In4P2AsSb in P3m1, at 2 GPa | r²SCAN | volume 27.8 Å³ per atom
Zr2Sn in I4/mmm | r²SCAN | energy of formation -0.47 eV per atom
Zr₃AuZn₂ in P4mm, no. 99 | LDA | density of states within about 0.2 eV of the Fermi level 0.497 states/eV per atom
Mg₂Zn₅Se₇ in R3m, no. 160 | GGA-PBEsol | calculated smallest direct gap 1.412 eV
Rb₂CdF₂Cl₂ in I4/mmm, no. 139, external pressure of 3 GPa | GGA-PBEsol | lowest optical phonon at the zone centre (negative if imaginary) 55.83 cm⁻¹ | mean electronic relative permittivity 2.807 | long-wavelength refractive index (mean over directions) 1.675 | birefringence (extraordinary less ordinary index) 0.064
Ba3MgSe4 in Pm-3m | WC | calculated band gap 0.24 eV
MgYAlPb₂ in P3m1, no. 156 | GGA-PBEsol | volume 26.7 Å³ per atom
MgSbS₂Cl in C2/m, no. 12 | SCAN | volume 22.6 Å³ per atom
RbNaS in P4/nmm, no. 129, ε_[001] = +1%, uniaxial | GGA-PBEsol | volume 27.3 Å³ per atom [experimental value: unstrained RbNaS (P4/nmm): volume 27.78 Å³/atom (diffraction)]
BeZnSnSiP₄ in I-4, no. 82, with the lattice vectors of BeCdSnSiP₄ | r²SCAN | lowest optical phonon at the zone centre (negative if imaginary) 113.6 cm⁻¹ | mean electronic relative permittivity 9.735 | long-wavelength refractive index (mean over directions) 3.120
Ga7AlS8 in P3m1, +1% uniaxial strain along [11-20], other dimensions held | LDA | calculated band gap 1.23 eV
W₃TiV₂C₆ in P3m1, no. 156 | LDA | density of states within about 0.4 eV of the Fermi level 0.494 states/eV per atom
1T-VTe₂ in P-3m1, no. 164, under biaxial strain of -3% in the (0001) plane | rVV10 | density of states within about 0.2 eV of the Fermi level 0.756 states/eV per atom | mean Fermi velocity 2.328 10⁵ m/s | spin polarisation near the Fermi level 29.17 % | largest spin moment on one atom 1.042 μB | energy relative to the unstrained cell 7.256 meV/atom | mean in-plane stress, positive in tension -1.261 GPa
Cs5AuO2Te in P4/mmm | LAK | mean electron mass 1.02 electron masses
TiPtAuCu in I-4m2, no. 119 | HSE06 | density of states within about 0.2 eV of the Fermi level 0.324 states/eV per atom | mean Fermi velocity 2.748 10⁵ m/s
ZrAgGa in Amm2, no. 38 | GGA-PBEsol | bulk modulus 124 GPa
TiSn2Se6 in C2/m | HSE06+D3(BJ) | calculated band gap 0.46 eV
rocksalt CaO in Fm-3m, no. 225, ε_[110] = -1.6%, uniaxial | TPSSh | calculated band gap 4.64 eV [experimental value: unstrained CaO (Fm-3m): band gap 6.9 eV (direct, optical)]
Rb₂NaP in P6₃/mmc, no. 194, under biaxial strain of -0.75% in the (0001) plane | PET-OMAD-S (machine-learned potential) | lowest optical phonon at the zone centre (negative if imaginary) 49.52 cm⁻¹
AgAl₃ in Pmmm, no. 47 | r²SCAN | bulk modulus 95 GPa
delta-Ga₂O₃ | r²SCAN (remark: without LO-TO splitting) | top optical phonon 724 cm⁻¹ [experimental value: Ga2O3 (β, C2/m): highest zone-centre phonon 763 cm⁻¹ (298 K, Ag(10), highest Raman-active mode)]
Ca₃GeO in Imma, no. 74, under biaxial strain of +1.5% in the (001) plane | r²SCAN | volume 21.3 Å³ per atom [experimental value: unstrained Ca3GeO (Pm-3m): volume 21.14 Å³/atom (diffraction)]
WCoPt in Imm2, no. 44, uniaxially strained by +2% along [010], zero transverse strain | LDA | calculated band gap 0.00 eV
Ca2MgS3 in P-3m1 | vdW-DF3-opt2 | hole mass (harmonic mean over directions) 0.517 m_e | shear modulus (Hill average) 42.97 GPa | Young's modulus (Hill average) 105.9 GPa | elastic constant C11 118.9 GPa | elastic constant C12 37.87 GPa
SrMgZnSi₂ in I-4m2, no. 119 | HSE06 (remark: without LO-TO splitting) | top optical phonon 406 cm⁻¹
CsAg₃Se₂ in P-3m1, no. 164 | PET-MAD-S 1.6 (machine-learned potential) (remark: doubtful: it relaxed to a cell whose proportions differ from the given one's by over 8%) | elastic constant C44 12.56 GPa | Poisson's ratio (Hill average) 0.266 | longitudinal speed of sound in a polycrystal 2.009 km/s | transverse speed of sound in a polycrystal 1.134 km/s | elastic Debye temperature 117.3 K
BeHg₄S₅ in I-4, no. 82 | PET-OMAD-S+D3(BJ) (machine-learned potential) | shear modulus (Hill average) 19.93 GPa | Young's modulus (Hill average) 54.57 GPa | elastic constant C11 89.00 GPa | elastic constant C12 55.18 GPa | elastic constant C13 62.35 GPa | elastic constant C33 87.24 GPa
Mg₂ScPd₃ in P4/mmm, no. 123, ε_[110] = -1.5%, uniaxial | r²SCAN | density of states within about 0.2 eV of the Fermi level 0.432 states/eV per atom | uniaxial stress, positive in tension -2.218 GPa
LiF in Fm-3m, +1.6% biaxial strain in the (110) plane | GGA-PBEsol (remark: without LO-TO splitting) | top optical phonon 305 cm⁻¹ [experimental value: unstrained LiF (Fm-3m): highest zone-centre phonon 305.2 cm⁻¹]
TlHSe in I4mm, no. 107 | TM (remark: doubtful: it includes the strain energy of another functional's geometry) | energy of formation -0.08 eV per atom
Ti₂GaAl₃ in Cmmm, no. 65 | r²SCAN | density 4.373 g/cm³ | mean distance to the nearest neighbour 2.704 Å | lattice constant a 3.910 Å | lattice constant b 12.04 Å | lattice constant c 3.975 Å | mean distance from the Ga site to its 12 nearest neighbours 2.794 Å
4H-SiC, -1.5% biaxial strain in (11-20), no Poisson relaxation | HSE06 | calculated band gap 3.09 eV [experimental value: unstrained SiC (4H, P63mc): band gap 3.3 eV]